Simulation summary

crystal, space group, case, theory, remark, magnetic moment [μB per atom], experiment
MnSeTe, "P2_1/c, #14", +2.4% [001] uniaxial strain, PBEsol, -, 0.34, -
barium vanadium sulfide (BaVS3), "P6_3/mmc, #194", "[0001], [1-100] shear strain component = +1.5%", optB88-vdW, -, 0.14, -
SrBaRhO4, I4mm, -, PBEsol, doubtful, 0.12, -
WCr3O8, Cmmm, -, PBEsol, -, 0.66, -
MnCoOS, "Cm, #8", "under uniaxial strain of +2% in the [010] direction, other dimensions fixed", PBE+D2, -, 0.00, -
manganese arsenide (MnAs), "Pnma, #62", "(001) plane strained biaxially by -1.5%, remaining dimensions unchanged", PBEsol, -, 0.78, unstrained MnAs (phase not stated): saturation moment per atom 1.7 μB (extrapolated to 50 at.% As and 0 K)
PdNi, R-3m, -0.5% uniaxial strain along [11-20], WC, -, 0.51, -
TaFe2, "Fd-3m, #227", -, PBE, -, 0.77, -
Mn2ReCSn, "P4/mmm, #123", biaxially strained by +1% in the (001) plane, PBEsol, -, 0.53, -
CoNi2Al3, "P4/mmm, #123", "(001) plane strained biaxially by +2%, remaining dimensions unchanged", WC, -, 0.07, -
Fe4Ni, "I4/mmm, #139", -, LDA, -, 2.14, Fe0.8Ni0.2 (alloy): saturation moment per atom 2.22 μB
Ni2PCl, "P3m1, #156", -, PBEsol, -, 0.11, -
Mn2PtNi5, "Cmmm, #65", +2% [100] uniaxial strain, PW91, -, 1.20, -
nickel orthotellurate (Ni3TeO6), "R3, #146", in the ferromagnetic phase, PBEsol, -, 0.60, -
EuRh2As2, "I4/mmm, #139", -, PW91, -, 1.42, -
Li2MgMn3O8, R-3m, -2.4% uniaxial strain along [0001], PBEsol, -, 0.64, "Li2MgMn3O8 (P4332): net moment 0.643 μB/atom (roughly, at 1.8 K, by magnetisation measurements, on a polycrystal)"